DFT results

With DFT-PBEsol, we obtain for CaRh2GeP (space group No. 107) (remark: without LO-TO splitting) a highest zone-center phonon frequency of 370 cm-1.
Calculations on Ca4Ga2Al (space group No. 166) with DFT-PBEsol (remark: without LO-TO splitting) yield a highest zone-center phonon frequency of 236 cm-1.
With PET-MAD-S 1.6 (machine-learned potential), we obtain for Zr2Mo3Ir (space group No. 166) (sheared by +3% between the [11-20] and [1-100] axes) (remark: without LO-TO splitting) a highest zone-center phonon frequency of 296 cm-1.
With r2SCAN+D3(BJ)-ATM, we obtain for SrCdH2O2F2 (space group No. 6) (in the CaCdH2O2F2 lattice) (remark: without LO-TO splitting) a highest zone-center phonon frequency of 3560 cm-1.
Calculations on MgSc2Ga (space group P4/mmm) with DFT-r2SCAN (remark: without LO-TO splitting) yield a highest zone-center phonon frequency of 306 cm-1.
With PBEsol+D3(BJ)-ATM, we obtain for RbK2P (space group Fm-3m) (remark: without LO-TO splitting) a highest zone-center phonon frequency of 154 cm-1.
With DFT (LDA), we obtain for Na6S2Se (space group I4/mmm) (remark: without LO-TO splitting) a highest zone-center phonon frequency of 271 cm-1.
With HSE12s, we obtain for Zr2Se (space group No. 164) (remark: without LO-TO splitting) a highest zone-center phonon frequency of 236 cm-1.
Calculations on KBe4Sb3 (space group No. 123) with DFT-HSE06 (remark: without LO-TO splitting) yield a highest zone-center phonon frequency of 494 cm-1.
Calculations on VO (space group No. 129) (sheared by +1.5% between the [100] and [001] axes) with MACE-MPA-0 (machine-learned potential) (remark: doubtful: it relaxed to a cell whose proportions differ from the given one's by over 8%; without LO-TO splitting) yield a highest zone-center phonon frequency of 298 cm-1.
With DFT-r2SCAN, we obtain for Ag3TiAl4 (space group No. 123) (remark: without LO-TO splitting) a highest zone-center phonon frequency of 302 cm-1.
Calculations on Pd3Bi (space group Pmmn) (on the lattice of Pd3Sn) with DFT-PBEsol (remark: without LO-TO splitting) yield a highest zone-center phonon frequency of 211 cm-1.
With DFT (LDA), we obtain for SnSe (space group No. 42) (pressurized to 3 GPa) (remark: without LO-TO splitting) a highest zone-center phonon frequency of 162 cm-1.
With DFT-r2SCAN, we obtain for CrMn2Ga (space group No. 225) (remark: doubtful: the run may have ended in a false, metastable or unconverged electronic or spin state; without LO-TO splitting) a highest zone-center phonon frequency of 248 cm-1.
With DFT-HSE06, we obtain for Cs2H2FBr3 (space group No. 42) (remark: without LO-TO splitting) a highest zone-center phonon frequency of 3214 cm-1.
With DFT-PBEsol, we obtain for MgHg3TeSe3 (space group Cm) (remark: without LO-TO splitting) a highest zone-center phonon frequency of 274 cm-1.
Experimentally, unstrained MgAl2O4 (cubic spinel, Fd-3m) has a highest zone-centre phonon of 782 cm⁻¹ (single crystal, Raman spectroscopy). With DFT-r2SCAN, we obtain for CaTi2O4-type MgAl2O4 (under uniaxial strain of +1% in the [001] direction) (remark: without LO-TO splitting) a highest zone-center phonon frequency of 792 cm-1.
With DFT-r2SCAN, we obtain for VRh3 (space group Pm-3m) (+2.4% uniaxial strain along [001], other dimensions held) (remark: without LO-TO splitting) a highest zone-center phonon frequency of 222 cm-1.
With PET-OMAD-S (machine-learned potential), we obtain for Cu2HgSnS2Se2 (space group No. 42) (remark: without LO-TO splitting) a highest zone-center phonon frequency of 301 cm-1.
Calculations on InGaScP3 (space group No. 186) with PET-MAD-S 1.6 (machine-learned potential) (remark: without LO-TO splitting) yield a highest zone-center phonon frequency of 383 cm-1.
With DFT-HSE06, we obtain for Zr2S (space group No. 194) (under uniaxial strain of -1.5% in the [0001] direction) (remark: without LO-TO splitting) a highest zone-center phonon frequency of 339 cm-1.
With HSE06+D3, we obtain for RbTaSCl4 (space group C2) (remark: without LO-TO splitting) a highest zone-center phonon frequency of 520 cm-1.
Calculations on TaWMoAs3 (space group R3) with DFT-PBEsol (remark: without LO-TO splitting) yield a highest zone-center phonon frequency of 278 cm-1.
Calculations on TaRhFe (space group No. 194) with DFT-PBEsol (remark: without LO-TO splitting) yield a highest zone-center phonon frequency of 279 cm-1.